First-principles data

LuBC (space group Cmcm); PBE; net magnetization 0.00 μB per atom
LiY₂MgRh₈ (space group P4̄m2); PBEsol; electron-phonon-coupling-weighted log-average phonon energy 13.3 meV; London penetration depth λ_L in the clean limit 63 nm; superconducting coherence length in the clean limit 31 nm; superconducting gap anisotropy on the Fermi surface 20 %; electron–phonon coupling constant times mean square phonon energy 213 meV²
LiTh₂N₃ (space group Immm); HSE06; theoretical direct band gap 1.08 eV
MgPt3O6 (space group Cmmm); a calculation of effective masses (r2SCAN on HSE06's structure, without spin-orbit coupling); smallest principal effective mass of holes 0.26 m₀; effective hole mass m_h* along the direction of largest mass 44.5 m₀; energy separation between the highest and second-highest valence bands at the VBM k-point 1.59 eV; smallest vertical gap to the next band up among states near the conduction band edge 0.04 eV; closest approach in energy of the top valence band to the next lower band around the VBM 1.24 eV; mean m* of the heavier charge carrier (r²SCAN) 2.36 m₀
AgHgSBr (space group Pmma); r2SCAN+rVV10; formation energy from the elements -0.36 eV atom⁻¹
ZnIn₂SnN₄ (space group I4̄2m); r2SCAN, from the elastic constants; compressional wave speed in the polycrystal 5.79 km s⁻¹; transverse elastic wave velocity v_t of the polycrystalline material 3.00 km s⁻¹; Debye temperature θ_D calculated from elastic constants 403 K
CaSnN₂ (space group R3̄m); G0W0 with spin-orbit coupling; theoretical band gap 2.84 eV; vs lab value: band gap 2.3 eV (UV-vis diffuse reflectance)
Os₂TiAl (space group Fm3̄m); isotropic Eliashberg theory in PBEsol; isotropic Eliashberg T_c 0.0 K
chalcopyrite-type CuPN₂; HSE06; theoretical band gap 3.29 eV
rock-salt AgBr (space group Fm3̄m); r2SCAN; theoretical direct band gap 3.17 eV; vs lab value: AgBr (phase not stated): smallest direct gap 4.44 eV (4.2 K, exciton peak plus binding energy, optical absorption)
LaAu (space group Cmcm); r2SCAN; electron-phonon resistivity at 300 K along the direction of highest conductivity 22.45 μΩ·cm
Tl₃V₅O₁₄ (space group P31m); PBEsol; net magnetization 0.00 μB per atom
ThCoSi (space group I4₁md), wavelength: 633, thickness: 10; PBEsol, from the optical spectrum; free-carrier plasma energy 2.29 eV
Mg₄Pt₅ZnGe₅ (space group I4̄), wavelength: 633, thickness: 10; PBEsol; b* value 41; C*_ab 41; flat-surface absorptance averaged over the solar spectrum 27 %; light transmittance τ_v of a layer of thickness 10 nm under daylight illumination 59 %; width of the hyperbolic energy window 0.00 eV; ΔR between polarizations at 633 nm 1 points
CaGa2Br5Cl (space group P212121); r2SCAN; net magnetization 0.00 μB per atom
CaMgGeO₄ (space group Pnma); HSE06; atomic volume 12.8 Å^3/atom